First-principles data

Calculations on an isolated sheet of Li2RuBr6 in P-31m (thickness of 2 layers) with r2SCAN+D3(BJ) yield an electron affinity (EA) of 6.31 eV.
Calculations on a (1 1 0)-oriented surface of Fe2IrAl3 in P4/mmm (t_film = 8.2 Å) with PET-OMat-S (machine-learned potential) yield a surface energy γ of 1.91 J m-2.
With TASK, we obtain for Ga substituting for Si (site 2 of 3) in Ru7Ge2Si5 in P4/mmm (20% Ga) an average DOS within approximately ±0.4 eV of the Fermi level of 0.167 states/eV per atom.
Calculations on neutral bismuth on the germanium site (next to 3 S) in Ge2Bi2STe4 in R3m (36-atom supercell, elemental reference states) with r2SCAN (remark: doubtful: it includes the strain energy of another functional's geometry) yield an E_f of -0.22 eV.
With rev-vdW-DF2, we obtain for a neutral vacancy on the strontium sublattice in SrAg2GaSn in Imm2 (25-site supercell) an average DOS within approximately ±0.4 eV of the Fermi level of 0.404 states/eV per atom.
Calculations on a (10-10)-oriented surface of Ti2Al in P-62m (t_film = 13.0 Å) with SG4 yield an average DOS within approximately ±0.2 eV of the Fermi level of 0.816 states/eV per atom.
With BLYP, we obtain for the neutral sulfur self-interstitial in HgSnS in P-1 (36-atom supercell, elemental reference states) (remark: doubtful: it includes the strain energy of another functional's geometry) an E_f of 1.16 eV.
With r2SCAN, we obtain for Na2ScCrSe4 in P2/m a maximum local spin moment of 3.091 μB.
Calculations on carbon replacing nitrogen (site 2 of 2) in Hf4CrN3 in P63/mmc (16.7% C-doped) with AM05 yield an average DOS within approximately ±0.4 eV of the Fermi level of 0.441 states/eV per atom, an electron spin polarization in an energy window around E_F of 7.31 % and a maximum local spin moment of 2.234 μB.
Calculations on a (10-10)-oriented surface of Co2Ni2Cu in P-3m1 (t_film = 4.3 Å) with PBEsol+SOC yield a vacuum work function of 4.56 eV.
With HSE06, we obtain for arsenic replacing phosphorus in ZrP2O7 in Pnnm (site fraction 1/8) (remark: doubtful: two programs disagree under PBEsol) an energy of substitution of 4.08 eV.
Calculations on the (110) surface of Sc2RuZn2 in I4/mmm (4.5 Å film) with HSE06 yield a vacuum work function of 4.12 eV.
With r2SCAN, we obtain for neutral carbon in an interstitial position in V15Rh in Pm-3m (32-site supercell) a greatest distance moved by any host atom of 0.445 Å.
With r2SCAN, we obtain for bromine replacing sulfur (next to 2 Cd and 2 Zn) in Mg2CdZn3S6 in Cm (site fraction 1/12) (remark: doubtful: the moment doesn't fit the electron count, so bands are partly filled on this k-mesh) a total magnetization of the cell of 0.889 μB and a maximum local spin moment of 0.093 μB.
Calculations on ZrRuIrRh in Pmmm with LDA yield an average DOS within approximately ±0.4 eV of the Fermi level of 0.995 states/eV per atom.
When WB2 (P6/mmm) is measured, the volume is 8.03 Å³/atom (diffraction). Calculations on AlB2-type WB2 with r2SCAN yield an atomic volume of 8.8 Å^3/atom.